Cu3Au-type TaIr3 by PBEsol => electronic DOS in a window of about ±0.2 eV centered on the Fermi energy 0.368 states/eV per atom, Fermi velocity averaged over the Fermi surface 6.056 10⁵ m/s, isotropically averaged Drude plasma energy 5.400 eV, (ρλ)_avg over directions 13.09 10⁻¹⁶ Ω m²
calcium yttrium carbide CaYC4 (Cmmm), +1% uniaxial strain along [001] by r2SCAN+D3(BJ) => electronic DOS in a window of about ±0.2 eV centered on the Fermi energy 0.146 states/eV per atom, E(ε) − E(0) 0.764 meV per atom, σ (uniaxial, tension positive) 1.639 GPa
Al5N2P2Sb (R3m), on the lattice of Ga5N2P2Sb by r2SCAN+SOC (remark: doubtful) => electronic DOS in a window of about ±0.2 eV centered on the Fermi energy 0.139 states/eV per atom
B2 TiCu (Pm-3m) by PBEsol (remark: doubtful: a missing or small moment may come from starting with too little spin, or none) => electronic DOS in a window of about ±0.2 eV centered on the Fermi energy 1.856 states/eV per atom, Fermi velocity averaged over the Fermi surface 2.005 10⁵ m/s
SrIrFeB2 (I-4m2) by r2SCAN+rVV10 => electronic DOS in a window of about ±0.2 eV centered on the Fermi energy 0.604 states/eV per atom, spin polarization P close to the Fermi level -75.23 %, largest on-site spin moment 1.369 Bohr magnetons
NiAu (P4/nmm), at 2 GPa by LDA => electronic DOS in a window of about ±0.2 eV centered on the Fermi energy 1.183 states/eV per atom, Fermi velocity averaged over the Fermi surface 2.190 10⁵ m/s, spin polarization P close to the Fermi level -58.79 %, largest on-site spin moment 0.449 Bohr magnetons
magnesium scandium zirconium nitride MgScZr2N (P4/mmm), on the lattice of MgScTi2N by optB88-vdW => electronic DOS in a window of about ±0.2 eV centered on the Fermi energy 0.455 states/eV per atom
iron gallium telluride FeGa2Te4 (P-42m) by PBEsol+SOC (remark: not the ground state) => electronic DOS in a window of about ±0.2 eV centered on the Fermi energy 0.445 states/eV per atom, largest on-site spin moment 3.123 Bohr magnetons, largest single-atom μ_orb (magnitude) 0.144 Bohr magnetons
L12 MnPd3 (Pm-3m) by revTPSS => electronic DOS in a window of about ±0.2 eV centered on the Fermi energy 0.919 states/eV per atom, Fermi velocity averaged over the Fermi surface 3.454 10⁵ m/s, spin polarization P close to the Fermi level -12.83 %, largest on-site spin moment 3.877 Bohr magnetons; vs experiment: MnPd3 (I4/mmm): ordered moment 4 μB (powder, for Mn, neutron diffraction)
Ge2SSe2Te (P3m1), on the lattice of Pt2SSe2Te by r2SCAN+rVV10 => electronic DOS in a window of about ±0.2 eV centered on the Fermi energy 0.384 states/eV per atom
ZrRhNiCu intermetallic (Pmmm), +3% uniaxial strain along [001] by SG4 => electronic DOS in a window of about ±0.2 eV centered on the Fermi energy 0.226 states/eV per atom, Fermi velocity averaged over the Fermi surface 3.595 10⁵ m/s, E(ε) − E(0) 6.636 meV per atom, σ (uniaxial, tension positive) 5.458 GPa
LaAu2AgZn2 intermetallic (P-3m1) by rSCAN => electronic DOS in a window of about ±0.2 eV centered on the Fermi energy 0.523 states/eV per atom
YGe3 (Cmcm), -2% uniaxial strain along [010] by WC => electronic DOS in a window of about ±0.2 eV centered on the Fermi energy 0.324 states/eV per atom
Hf2ZrSeTe5 (P3m1), at 4 GPa by optB88-vdW => electronic DOS in a window of about ±0.2 eV centered on the Fermi energy 0.249 states/eV per atom
silver tin antimonide Ag4SnSb (P4/mmm), +1.5% biaxial strain in the (110) plane, other dimensions held by r2SCAN+SOC => electronic DOS in a window of about ±0.2 eV centered on the Fermi energy 0.343 states/eV per atom, E(ε) − E(0) 4.994 meV per atom, mean in-plane stress σ∥ (positive = tensile) 2.478 GPa
TiNbCN (Pmm2) by PBEsol => electronic DOS in a window of about ±0.2 eV centered on the Fermi energy 0.786 states/eV per atom, Fermi velocity averaged over the Fermi surface 2.582 10⁵ m/s, G_Hill 123.1 GPa, aggregate Young's modulus Y (VRH) 320.5 GPa, isotropically averaged Drude plasma energy 3.998 eV, (ρλ)_avg over directions 9.380 10⁻¹⁶ Ω m²; vs experiment: TiNbCN (alloy, Fm-3m): Young's modulus 460 GPa (sound velocity)
HfAu5 intermetallic (P-62m) by OFR2 => electronic DOS in a window of about ±0.2 eV centered on the Fermi energy 0.517 states/eV per atom
Pt7Ag intermetallic (Fm-3m), on the lattice of Pt7Ni by PBEsol (remark: doubtful) => electronic DOS in a window of about ±0.2 eV centered on the Fermi energy 1.239 states/eV per atom
copper gallium telluride CuGa2Te4 (P-42m) by HSE06 => electronic DOS in a window of about ±0.2 eV centered on the Fermi energy 0.378 states/eV per atom
anti-NiAs-type niobium mononitride, +1.5% uniaxial strain along [1-100], other dimensions held by HISS => electronic DOS in a window of about ±0.2 eV centered on the Fermi energy 0.116 states/eV per atom, E(ε) − E(0) 5.089 meV per atom, σ (uniaxial, tension positive) 10.29 GPa
Mo4SnPN2 (P-6m2) by vdW-DF3-opt1 => electronic DOS in a window of about ±0.2 eV centered on the Fermi energy 0.473 states/eV per atom
MnPd8 intermetallic (I4/mmm) by rev-vdW-DF2 => electronic DOS in a window of about ±0.2 eV centered on the Fermi energy 1.383 states/eV per atom, spin polarization P close to the Fermi level 9.66 %, largest on-site spin moment 3.836 Bohr magnetons
MgTiAuCu intermetallic (F-43m) by rVV10 => electronic DOS in a window of about ±0.2 eV centered on the Fermi energy 0.610 states/eV per atom, Fermi velocity averaged over the Fermi surface 3.529 10⁵ m/s, G_Hill 41.24 GPa, aggregate Young's modulus Y (VRH) 109.8 GPa, elastic stiffness coefficient c11 133.3 GPa, elastic stiffness coefficient c12 96.63 GPa
PdAu3Zn4 intermetallic (P4/mmm) by HSE06 => electronic DOS in a window of about ±0.2 eV centered on the Fermi energy 0.228 states/eV per atom
elemental silver, +1% uniaxial strain along [110] by SCC-DFTB (tight binding) => electronic DOS in a window of about ±0.2 eV centered on the Fermi energy 0.338 states/eV per atom, Fermi velocity averaged over the Fermi surface 11.67 10⁵ m/s, E(ε) − E(0) 0.267 meV per atom, σ (uniaxial, tension positive) 0.477 GPa
LaPt4Al3 intermetallic (R-3m) by HISS => electronic DOS in a window of about ±0.2 eV centered on the Fermi energy 0.231 states/eV per atom
RuAgO4 (I-4) by PBEsol+SOC => electronic DOS in a window of about ±0.2 eV centered on the Fermi energy 0.818 states/eV per atom, largest on-site spin moment 0.283 Bohr magnetons, largest single-atom μ_orb (magnitude) 0.014 Bohr magnetons
Ca5Mg intermetallic (P-62m) by WC (remark: doubtful: the average over energy may be far from the value at the Fermi level itself, and can even change the other way) => electronic DOS in a window of about ±0.2 eV centered on the Fermi energy 1.006 states/eV per atom
Hf4AsC2S (P-6m2) by PBEsol => electronic DOS in a window of about ±0.2 eV centered on the Fermi energy 0.330 states/eV per atom, G_Hill 123.2 GPa, aggregate Young's modulus Y (VRH) 302.4 GPa, elastic stiffness coefficient c11 311.2 GPa, elastic stiffness coefficient c12 98.77 GPa, elastic stiffness coefficient c13 128.8 GPa
Pd2In3 (P-3m1), -1% uniaxial strain along [11-20] by TASK => electronic DOS in a window of about ±0.2 eV centered on the Fermi energy 0.259 states/eV per atom
MgCu4In intermetallic (F-43m) by rMS-RPBEl => electronic DOS in a window of about ±0.2 eV centered on the Fermi energy 0.454 states/eV per atom
YPdAuAg (I-4m2) by rev-vdW-DF2 => electronic DOS in a window of about ±0.2 eV centered on the Fermi energy 0.493 states/eV per atom, Fermi velocity averaged over the Fermi surface 4.660 10⁵ m/s